Calculated properties

Q: What does DFT-PBEsol give for trigonal Hf₂N₂S (P3̄m1, no. 164) (at 9 GPa)?
A: The V/N is 13.3 Å³ per atom.

Task: estimate the DFT-PBEsol result for tetragonal Al₄Sr (I4/mmm, no. 139).
Answer: V/N 21.8 Å³ per atom

Q: What does DFT (LDA) give for rhombohedral ZnBeSeTe (R3m, no. 160) (under biaxial strain of -3% in the (0001) plane)?
A: The V/N is 20.5 Å³ per atom.

When Ag (Fm-3m) is measured, the volume is 17.06 Å³/atom (diffraction).
Task: estimate the DFT-PBEsol result for silver (Ag).
Answer: V/N 16.7 Å³ per atom

When AuTi (Pm-3m) is measured, the volume is 17.23 Å³/atom (diffraction).
Q: What does DFT (LDA) give for alpha-AuTi?
A: The V/N is 16.1 Å³ per atom.

Measurements on SiC (P63mc) find a volume of 10.34 Å³/atom (diffraction).
Task: estimate the DFT-PBEsol result for wurtzite silicon carbide.
Answer: V/N 10.3 Å³ per atom

When CoSi2 (Fm-3m) at ambient pressure is measured, the volume is 12.87 Å³/atom (diffraction).
Task: estimate the DFT-PBE result for fluorite-type cobalt disilicide (Fm3̄m, no. 225) (at 2 GPa).
Answer: V/N 12.7 Å³ per atom

Task: estimate the DFT-PBEsol result for Al3PSb2 (P3m1).
Answer: V/N 26.2 Å³ per atom

As measured, ZnTe (F-43m) at ambient pressure has a volume of 28.08 Å³/atom (diffraction).
Task: estimate the PET-MAD-S 1.6 (machine-learned potential) result for zinc telluride (ZnTe) (at 4 GPa).
Answer: V/N 26.5 Å³ per atom

Experiment gives SnO2 (P42/mnm) at ambient pressure a volume of 11.97 Å³/atom (diffraction).
Q: What does SevenNet-l3i5+D3(BJ) (machine-learned potential) give for rutile SnO2 (P42/mnm) (at 8 GPa)?
A: The V/N is 11.9 Å³ per atom.

Experimentally, unstrained PdMg (Pm-3m) has a volume of 15.78 Å³/atom (diffraction).
Task: estimate the DFT-PBEsol result for CsCl-type PdMg (Pm3̄m, no. 221) (under biaxial strain of +2% in the (001) plane).
Answer: V/N 15.6 Å³ per atom

Q: What does DFT-r2SCAN give for rock salt strontium telluride (Fm3̄m, no. 225) (at 1 GPa)?
A: The V/N is 36.7 Å³ per atom.

Task: estimate the DFT-PBE result for rhombohedral Al₄Sb₃As (R3m, no. 160).
Answer: V/N 28.6 Å³ per atom

Task: estimate the PW91 result for cubic CdCsH₃ (Pm3̄m, no. 221).
Answer: V/N 16.1 Å³ per atom

Task: estimate the PET-OMAD-S (machine-learned potential) result for rhombohedral AlBAs₂ (R3m, no. 160).
Answer: V/N 18.2 Å³ per atom

Task: estimate the DFT (LDA) result for Na2HI (P4/mmm).
Answer: V/N 25.6 Å³ per atom

Experimentally, unstrained BaS (Fm-3m) has a volume of 32.58 Å³/atom (diffraction).
Q: What does PET-OMat-S+D3(BJ) (machine-learned potential) give for NaCl-type barium sulfide (under biaxial strain of +1.5% in the (111) plane)?
A: The V/N is 33.1 Å³ per atom.

Task: estimate the PET-OMat-S (machine-learned potential) result for trigonal ZnMgO₂ (P3m1, no. 156) (under biaxial strain of -1% in the (0001) plane).
Answer: V/N 12.2 Å³ per atom

Experiment gives unstrained La2O3 (Ia-3) a volume of 18.62 Å³/atom (diffraction).
Q: What does DFT-PBEsol give for hexagonal La2O3 (P-3m1) (-1.2% uniaxial strain along [0001])?
A: The V/N is 15.9 Å³ per atom.

As measured, HgTe (F-43m) has a volume of 33.70 Å³/atom (diffraction).
Task: estimate the DFT-PBEsol result for zinc blende mercury telluride.
Answer: V/N 34.6 Å³ per atom

In experiments on MoP (P-6m2), the volume is 14.35 Å³/atom (diffraction).
Q: What does PET-OMAD-S (machine-learned potential) give for MoP (P-6m2)?
A: The V/N is 14.1 Å³ per atom.

Experiment gives unstrained Ga (Cmce) a volume of 19.47 Å³/atom (diffraction).
Task: estimate the DFT-PBE result for α-gallium (under uniaxial strain of +0.5% in the [100] direction).
Answer: V/N 20.7 Å³ per atom

Experimentally, CdSe (P63mc) has a volume of 28.05 Å³/atom (diffraction).
Q: What does DFT-PBEsol give for zinc blende cadmium selenide (F4̄3m, no. 216)?
A: The V/N is 28.2 Å³ per atom.

Q: What does DFT-PBE give for L12 scandium trialuminide (Pm3̄m, no. 221)?
A: The V/N is 17.3 Å³ per atom.

As measured, unstrained ZnS (F-43m) has a volume of 19.84 Å³/atom (diffraction).
Task: estimate the Stillinger-Weber (force field) result for cubic zinc sulfide (under biaxial strain of +1% in the (001) plane).
Answer: V/N 19.9 Å³ per atom

Q: What does r2SCAN+D3(BJ) give for trigonal Ga₃P₂Sb (P3m1, no. 156)?
A: The V/N is 22.6 Å³ per atom.

Task: estimate the MACE-MPA-0 (machine-learned potential) result for rhombohedral CaCSe₃ (R3̄c, no. 167) (remark: doubtful: it relaxed to a cell whose proportions differ from the given one's by over 8%).
Answer: V/N 27.0 Å³ per atom

Q: What does PET-OMAD-S (machine-learned potential) give for NaCl-type barium oxide?
A: The V/N is 20.9 Å³ per atom.

Experiment gives CaTe (Fm-3m) at ambient pressure a volume of 31.93 Å³/atom (diffraction).
Q: What does PBEsol+D3(BJ)+SOC give for B1 calcium telluride (at 8 GPa)?
A: The V/N is 26.0 Å³ per atom.

In the lab, Li (Fm-3m) shows a volume of 21.35 Å³/atom (diffraction).
Q: What does PET-OMat-S (machine-learned potential) give for face-centered cubic lithium?
A: The V/N is 20.1 Å³ per atom.

Q: What does PET-OMat-S (machine-learned potential) give for trigonal TiSi₂C₃ (P3m1, no. 156) (under biaxial strain of +0.75% in the (0001) plane)?
A: The V/N is 11.6 Å³ per atom.

Measurements on RbBr (Fm-3m) find a volume of 40.65 Å³/atom (diffraction).
Q: What does DFT-PBE give for NaCl-type rubidium bromide?
A: The V/N is 43.2 Å³ per atom.